Calculated properties

With r2SCAN, we obtain for trigonal Ga4Al2As3Sb3 (No. 156) an atomic volume of 25.9 Å^3/atom. With r2SCAN, we obtain for Sc2MnNi2 (Immm) (remark: not the ground state) a cell parameter a of 4.111 Å, a unit-cell edge length b of 5.209 Å, a length of lattice vector c of 7.555 Å, a mass density of 5.383 g/cm^3 and an average nearest-neighbor distance of 2.503 Å. Calculations on TaAgGa2 (P4/mmm) with MS2 yield a calculated electronic band gap of 0.00 eV. With HSE06, we obtain for orthorhombic Na2Pd3O4 (No. 71) a calculated direct gap E_g,dir of 2.014 eV. Calculations on Ta3NbW2C3 (P3m1) with MACE-MPA-0 (machine-learned potential) yield a G_Hill of 116.2 GPa, an E_VRH of 307.5 GPa, an elastic stiffness coefficient c11 of 471.3 GPa, an elastic stiffness coefficient c12 of 183.5 GPa, an elastic stiffness coefficient c13 of 195.9 GPa and an elastic stiffness coefficient c33 of 517.7 GPa. Calculations on orthorhombic Nb2MoO8 (No. 35) (in the V2MoO8 lattice) with v2-sregTM yield an electron band mass of 0.91 mₑ. With r2SCAN, we obtain for monoclinic NaAuH2S2 (No. 6) (remark: doubtful) a m_h* (harmonic average over directions) of 1.089 mₑ. With r2SCAN, we obtain for cubic TlMnBr3 (No. 221) (in the TlMnCl3 lattice) an average nearest-neighbor distance of 2.707 Å and a ⟨d⟩ from the Br site to its 2 NNs of 2.500 Å. With BEEF-vdW, we obtain for rhombohedral Cd4SnSe2Te3 (No. 160) a density of states N(E) averaged over approximately E_F ± 0.2 eV of 0.147 states/eV per atom. Calculations on rhombohedral La2Rh3Cd (No. 166) with vdW-DF3-opt1 yield a heat of formation of -0.58 eV atom⁻¹. With PBEsol, we obtain for CaRhO6Br (P312) (+2.4% biaxial strain in the (0001) plane, other dimensions held) a calculated electronic band gap of 0.22 eV. Calculations on tetragonal Pd6NiAg (No. 123) (uniaxial [001] strain of -0.5%) with WC (remark: doubtful) yield a total magnetic moment per atom of 0.17 Bohr magnetons per atom. Calculations on Y2S2Se (C2/m) with MACE-MPA-0+D3(BJ) (machine-learned potential) yield a G_Hill of 26.12 GPa, an E_VRH of 65.74 GPa, a highest phonon frequency at q = 0 for the cell used in the calculation of 289.2 cm-1, a configurational energy (Immm ordering taken as zero) of 11.54 meV per atom, a Poisson's ratio (Voigt–Reuss–Hill average) of 0.258 and an aggregate compressional wave velocity V_P of 4.429 km/s. Calculations on monoclinic Pb3Be3S2Se4 (No. 8) (uniaxial [010] strain of -0.75%) with TASK yield a m_h* (harmonic average over directions) of 0.721 mₑ. With PET-OMat-S (machine-learned potential), we obtain for orthorhombic Cu2ZnSnS4 (CZTS) (No. 40) a heat of formation of -0.39 eV atom⁻¹. Experiment gives Cu2ZnSnS4 (I-4) a formation enthalpy of -467.6 kJ/mol. With SevenNet-l3i5 (machine-learned potential), we obtain for monoclinic Cd2ZnO2Cl2 (No. 12) a G_Hill of 19.88 GPa, an E_VRH of 53.20 GPa, a Poisson's ratio (Voigt–Reuss–Hill average) of 0.338, an aggregate compressional wave velocity V_P of 3.984 km/s, a transverse acoustic velocity v_T in polycrystalline form of 1.972 km/s and a Debye temperature from elastic constants of 250.4 K.